According to HSE12s, Co4HfNbSi4 in Cmmm (under uniaxial strain of +2.4% in the [100] direction) has a calculated band gap E_g of 0.0 eV.

According to DFT-HSE06, Li2CoSnS4 in I-42m has a calculated band gap E_g of 2.7 eV. Experiment gives Li2CoSnS4 (monoclinic, Pc) a band gap of 2.42 eV.

At the DFT-HSE06 level, ZnGa2SnN4 in Pmm2 shows a calculated band gap E_g of 1.1 eV.

According to HSEsol, BaCaW2O8 in I-4 has a calculated band gap E_g of 5.8 eV.

According to HISS, SnGeC3Si in Cm has a calculated band gap E_g of 0.8 eV.

At the DD-r²SCANH level, ordered Ge0.5Si0.5C in P-4m2 (at 2 gigapascals) shows a calculated band gap E_g of 2.6 eV.

According to vdW-DF2, CaIr2O6 in P-31m has a calculated band gap E_g of 0.0 eV.

At the vdW-DF3-opt2 level, CsCdAs in P4/nmm (remark: doubtful: the gap is so narrow that the bands may be crossed or inverted) shows a calculated band gap E_g of 0.1 eV.

According to DFT-HSE06, IrCu8 in I4/mmm (under uniaxial strain of -1.5% in the [110] direction) has a calculated band gap E_g of 0.0 eV.

At the HISS level, Rh3AgGa2 in P2/m shows a calculated band gap E_g of 0.0 eV.

According to DFT-HSE06, Ba6SrCa2Zn3 in Cmm2 has a calculated band gap E_g of 0.0 eV.

At the r²SCAN+D3(BJ)-ATM level, TiTe3 in P21/m shows a calculated band gap E_g of 0.0 eV.

According to DFT-PBEsol, ZrNiSi in C2/m has a calculated band gap E_g of 0.0 eV.

At the DFT-HSE06 level, CsNa2As in R3m (same cell size and shape as CsNa2P) shows a calculated band gap E_g of 0.5 eV.

At the HISS level, CaAu2P in Cm shows a calculated band gap E_g of 0.0 eV.

According to r²SCAN+rVV10, HfZrPtTe5S in Cm has a calculated band gap E_g of 0.2 eV.

At the WC level, BaZn2N2 in P-3m1 shows a calculated band gap E_g of 0.7 eV.

According to DSH, Bi2Te2O7 in C2/m (under uniaxial strain of +2% in the [100] direction) has a calculated band gap E_g of 4.5 eV.

At the GW (G0W0@PBEsol) level, stannite-type Cu2CdSiTe4 (biaxially strained by +0.5% in the (001) plane) shows a calculated band gap E_g of 0.9 eV.

At the HSE06+D3 level, Li2SnI6 in R-3 shows a calculated band gap E_g of 1.9 eV.

At the SOGGA level, TiMoGe2Si2 in Amm2 (under uniaxial strain of -2% in the [001] direction) shows a calculated band gap E_g of 0.0 eV.

At the DFT-HSE06 level, Ta3Cr in P4/mmm (biaxially strained by +2% in the (100) plane) shows a calculated band gap E_g of 0.0 eV.

At the DFT-HSE06 level, In2Ga4PAs5 in Pmm2 (under uniaxial strain of -1.2% in the [001] direction) shows a calculated band gap E_g of 1.1 eV.

According to DFT-HSE06, ZnN in F-43m (on the lattice of CoN) has a calculated band gap E_g of 0.0 eV.

At the DFT-HSE06 level, Cs2SnTeO6 in R3 shows a calculated band gap E_g of 4.2 eV.

According to DFT-HSE06, HfSiGe2O8 in Pmmm has a calculated band gap E_g of 3.4 eV.

At the DD-r²SCANH level, Ga4Al3PAs6 in R3m (under uniaxial strain of +3% in the [0001] direction) shows a calculated band gap E_g of 1.7 eV.

At the DFT-HSE06 level, W2Mo2Te5Se3 in Pm shows a calculated band gap E_g of 1.2 eV.

At the HISS level, GaRh3 in I4/mmm shows a calculated band gap E_g of 0.0 eV.

According to DFT-r2SCAN, BaCaCdS3 in Cmcm has a calculated band gap E_g of 2.7 eV.

At the DFT-HSE06 level, ordered Cd0.8Hg0.2Te in R3m (at 8 gigapascals) shows a calculated band gap E_g of 1.4 eV. In experiments on Cd0.8Hg0.2Te (alloy, F-43m) at ambient pressure, the band gap is 1.05 eV (300 K, optical transmission).

According to MS-PBEl, BaCdAu2Ga in I-4m2 has a calculated band gap E_g of 0.0 eV.